Simulation summary

## layered LiCoO2 [R-3m]
r2SCAN+U results
formation energy from the elements: -1.7 eV/atom
measured: formation enthalpy = -679.6 kJ/mol (powder, 300 K)